Simulation summary

[DFT (PBE)] cubic KBH4 [F-43m], (110) surface, 11.9 Å film: distance between the film's outermost nuclei = 11.37 Å, shortest distance between two atoms = 1.228 Å
[DFT (PBEsol)] tetragonal Zr2NiPtGe2 [P-4m2, #115]: hole mass (harmonic mean over directions) = 0.535 m_e
[revPBE] KBBF (KBe2BO3F2), neutral vacant B site (VB), 36-atom simulation cell: net spin moment of the cell = 3 μB, largest spin moment on one atom = 0.515 μB
[DFT-LDA] monoclinic WMoTe4 [Pm, #6], two-dimensional structure, 1 monolayer: density of states within about 0.2 eV of the Fermi level = 0.193 states/eV per atom
[PBE+D3] orthorhombic SnPbGe2 [Pmm2, #25], In replacing Sn (InSn), In doping level: 12.5%: density of states within about 0.4 eV of the Fermi level = 0.233 states/eV per atom
[PBE+D3(BJ)] monoclinic HfTiSe2Te2 [P2/m, #10], Bi replacing Se (BiSe), substituted fraction x = 1/8: density of states within about 0.4 eV of the Fermi level = 0.456 states/eV per atom
[PET-OMAD-S (machine-learned potential)] monoclinic Pt2GeSi [P2_1/m, #11], (010) surface plane, 5.5 Å thick: surface energy = 1.5 J/m2
[DFT (PBE)] trigonal TaNbC [P3m1, #156], (11-20) surface plane, 7.8 Å thick: density of states within about 0.2 eV of the Fermi level = 0.631 states/eV per atom
[DFT (PBEsol)] face-centered cubic Ni, neutral N at an interstitial site (N_{i}), 27 atoms per supercell, pure elements as reference: formation energy = 0.7 eV
[DFT (PBE)] trigonal Cd5HgS2Se4 [P3m1, #156], In replacing Cd (InCd) (site 4 of 5), In doping level: 5%: lattice constant a = 4.345 Å, lattice constant c = 21.26 Å, mean distance from the doped site to its 4 nearest neighbours = 2.643 Å, change in volume per atom = 0.853 %
[DFT (PBE)] Hf3ZrO8 [Pmm2], neutral Hf vacancy (site 2 of 2), 24-atom cell: net spin moment of the cell = 1.983 μB, largest spin moment on one atom = 0.442 μB
[DFT-LDA] wurtzite SiC, (10-10) surface plane, 13.4 Å thick hydrogen-passivated film: calculated smallest direct gap = 2.976 eV [expt.: bulk SiC (cubic, F-43m): smallest direct gap = 6.0 eV (300 K)]
[HSE06 hybrid DFT] WMoSe4, two-dimensional structure: calculated band gap = 2.1 eV
[HSE06@PBE] rutile-type ZrO2, (001) surface plane, 8.1 Å thick: ionization potential = 6.4 eV
[r2SCAN meta-GGA] trigonal CaZn2Sb2 [P-3m1, #164], (10-11) surface plane, 6.9 Å thick: electron affinity = 3.6 eV
[MACE-MPA-0 (machine-learned potential)] ScZnAlO4 [R3m]: elastic constant C44 = 50.35 GPa, Poisson's ratio (Hill average) = 0.428, longitudinal speed of sound in a polycrystal = 6.588 km/s, transverse speed of sound in a polycrystal = 2.333 km/s, elastic Debye temperature = 348.5 K
[r2SCAN meta-GGA] rhombohedral NaYS2 [R-3m, #166]: lattice constant a = 3.975 Å, lattice constant c = 19.86 Å, density = 3.225 g/cm³, mean distance to the nearest neighbour = 2.790 Å, mean distance from S to its 6 nearest neighbours = 2.832 Å [expt.: a = 3.96, c = 19.867 Å (302 K, diffraction)]
[r2SCAN meta-GGA] trigonal Sn2PtSSe5 [P3m1, #156], neutral S-on-Sn antisite (SSn) (site 2 of 2), 36 atoms per supercell, pure elements as reference (remark: doubtful: it includes the strain energy of another functional's geometry): formation energy = 2.6 eV
[HSE06@PBE] monoclinic ZnSnO3 [C2/m, #12], (100) surface plane, 6.3 Å thick: calculated band gap = 2.2 eV [expt.: ZnSnO3 (phase not stated): band gap = 3.5 eV (1e+20 carriers per cm³)]
[DFT-LDA] trigonal NbWSSe3 [P3m1, #156]: density of states within about 0.4 eV of the Fermi level = 0.416 states/eV per atom
[PBE+rVV10L] monoclinic KO3Cl [P21/m], neutral Cl vacancy, 40-atom cell, from the pure elements (remark: doubtful: it includes the strain energy of another functional's geometry): formation energy = 1.4 eV
[RPBE] MoSTe [R3m], sheet, 2 layers (remark: doubtful): electron affinity = 3.2 eV
[DFT (PBEsol)] CuPt-ordered Ga2AsSb [R3m, #160], (11-20) surface plane, 10.4 Å thick: ionization potential = 4.7 eV
[HSE06 hybrid DFT] rhombohedral BiSbSeTe2 [R3m, #160], two-dimensional structure, layer count 2: calculated smallest direct gap = 0.698 eV
[DFT (PBEsol)] orthorhombic CoB4 [Pnnm, #58], (010) surface plane, 5.3 Å thick: calculated band gap = 0.0 eV
[BLYP] tetrarooseveltite (BiAsO4), (001) surface plane, 8.7 Å thick: calculated band gap = 2.7 eV
[DFT (PBE)] tetragonal CoGa3 [P4_2/mnm, #136], (100) surface plane, 9.4 Å thick: density of states within about 0.2 eV of the Fermi level = 0.552 states/eV per atom
[PBE+D3(BJ)] monoclinic Sn2GeS2Se4 [Cm, #8], two-dimensional structure, 1 monolayer: cleavage energy = 0.4 J/m2
[DFT (PBEsol)] hexagonal LiCdC12 [P6/mmm, #191], In replacing Cd (InCd), substituted fraction x = 1/4: density of states within about 0.4 eV of the Fermi level = 0.176 states/eV per atom
[PET-OMat-S (machine-learned potential)] orthorhombic HfTiSi4 [F222, #22]: volume = 15 Å³/atom
[PBE+D3(BJ)] monoclinic BiSb3Se2Te4 [Cm, #8], two-dimensional structure, layer count 2: ionization potential = 4.8 eV
[DFT (PBE)] L10 NiFe [P4/mmm], (110) surface, 8.7 Å film: magnetic moment = 1.7 μB/atom